Calculated properties

NaLi₂AgI₄ [#121], -1.5% uniaxial deformation along [110]
functional: r²SCAN
volume: 36.1 Å³/atom

ordered CdSe₀.₂₅Te₀.₇₅ [#25]
functional: PBEsol
volume: 32.6 Å³/atom

ZrRhPdAu [#47], +0.8% uniaxial deformation along [010]
functional: HSE06
volume: 16.2 Å³/atom

PbS₂ [#58]
functional: TM
volume: 27.5 Å³/atom

ZnS [#186], at 10 gigapascals
functional: PBEsol
volume: 17.4 Å³/atom
experiment: ZnS (16-layer polytype, P63mc) at ambient pressure: volume 19.78 Å³/atom (diffraction)

CaGeTe₂ [#12]
functional: WC
volume: 28.7 Å³/atom

Pb₂AlNbO₆ [#123]
functional: BEEF-vdW
volume: 12.6 Å³/atom

Pd₂Ga₃ [#164]
functional: MACE-MPA-0 (machine-learned potential)
volume: 16.7 Å³/atom

MgHfPd₂ [#123]
functional: HSE06
volume: 17.5 Å³/atom

YN₂ [#15]
functional: PBEsol
volume: 12.3 Å³/atom

ordered SnS₀.₄Te₀.₆ [#8], -2% isotropic strain within the (001) plane
functional: r²SCAN
volume: 29.4 Å³/atom

double perovskite NaLa₂TaO₆, -2.4% isotropic strain within the (010) plane
functional: r2SCAN+SOC
volume: 13.5 Å³/atom

Y3SbTe2 [P-3m1]
functional: r²SCAN
volume: 29.5 Å³/atom

Be4Se3O [P-43m]
functional: MACE-MPA-0 (machine-learned potential)
volume: 14.5 Å³/atom

TiMo₂CN₂ [#8]
functional: r²SCAN
volume: 10.0 Å³/atom

LiLuNiSn [#216], -1% isotropic strain within the (001) plane
functional: SevenNet-l3i5 (machine-learned potential)
volume: 16.6 Å³/atom

Ru2PdPtO8 [Immm]
functional: r2SCAN+rVV10
volume: 10.6 Å³/atom

FeRh₂In [#123], at 3 gigapascals
functional: r²SCAN
volume: 14.7 Å³/atom

Ta₄TiW₅ [#123]
functional: HISS+SOC
volume: 16.6 Å³/atom

Tl₂Ga₂S₂TeSe [#6]
functional: LDA
volume: 24.0 Å³/atom

YCuZnAl [#160]
functional: PET-MAD-S 1.6 (machine-learned potential)
volume: 18.4 Å³/atom

In₂SbBi [#122]
functional: r²SCAN
volume: 36.8 Å³/atom

KI₂ [#166]
functional: LDA
volume: 48.4 Å³/atom

CaSnF₆ [#149], at 8 gigapascals
functional: PBEsol
volume: 12.9 Å³/atom